crystal  space group  theory  remark  result  experiment
Co$_{3}$NiAs$_{4}$Te$_{4}$  #146  DFT (r2SCAN)  -  largest atomic moment 0.34 μB; magnetisation 0.05 T; size of the spin polarisation at Fermi level 87 %; lead of parallel spins over the best other order 8 meV per magnetic atom  -
Ca2La3Ge3  P63/mcm  DFT (r2SCAN)  -  largest atomic moment 0.07 μB; magnetisation 0.00 T; size of the spin polarisation at Fermi level 0.00 %  -
Hg$_{14}$CuAg$_{8}$GdB$_{8}$Se$_{32}$  #81  r2SCAN+rVV10  the magnetic order is undecided  largest atomic moment 7.00 μB; magnetisation 0.05 T; lead of parallel spins over the best other order 0.0 meV per magnetic atom  -
MnTaO3  R-3  DFT (r2SCAN)  -  largest atomic moment 3.99 μB; magnetisation 0.80 T; size of the spin polarisation at Fermi level 100 %; lead of parallel spins over the best other order 44 meV per magnetic atom  -
Pt$_{5}$CoCaSb  #123  DFT (r2SCAN)  -  largest atomic moment 1.98 μB; magnetisation 0.00 T; size of the spin polarisation at Fermi level 0.00 %; lead of parallel spins over the best other order -13 meV per magnetic atom  -
Ru$_{3}$CoSi$_{4}$  #229  DFT (r2SCAN)  -  largest atomic moment 1.08 μB; magnetisation 0.12 T; size of the spin polarisation at Fermi level 60 %; lead of parallel spins over the best other order 12 meV per magnetic atom  -
cubic V$_{4}$GaSe$_{8}$  -  DFT (r2SCAN)  -  largest atomic moment 1.28 μB; magnetisation 0.22 T; size of the spin polarisation at Fermi level 76 %; lead of parallel spins over the best other order 11 meV per magnetic atom  V4GaSe8 (rhombohedral distorted lacunar spinel, R3m): saturation moment per atom 0.06538 μB (1.8 K, SQUID magnetometry)
FeOF  #10  r2SCAN+U  -  largest atomic moment 4.00 μB; magnetisation 0.00 T; lead of parallel spins over the best other order -213 meV per magnetic atom  FeOF (P42/mnm): ordered moment 4.8 μB (for Fe, 4.2 K)
Nb$_{6}$TiSe$_{13}$  #176  r2SCAN+rVV10  the magnetic order is undecided  largest atomic moment 0.30 μB; magnetisation 0.00 T; size of the spin polarisation at Fermi level 0.00 %; lead of parallel spins over the best other order -1 meV per magnetic atom  -
Mn4Si7  P-4c2  DFT (r2SCAN)  -  largest atomic moment 0.66 μB; magnetisation 0.00 T  -
Ga$_{12}$Mn$_{5}$  #38  DFT (r2SCAN)  -  largest atomic moment 3.78 μB; magnetisation 0.17 T; size of the spin polarisation at Fermi level 17 %  -
EuBa$_{26}$Ge$_{12}$O$_{3}$  #87  DFT (r2SCAN)  the magnetic order is undecided  largest atomic moment 6.70 μB; magnetisation 0.05 T; lead of parallel spins over the best other order 0.0 meV per magnetic atom  -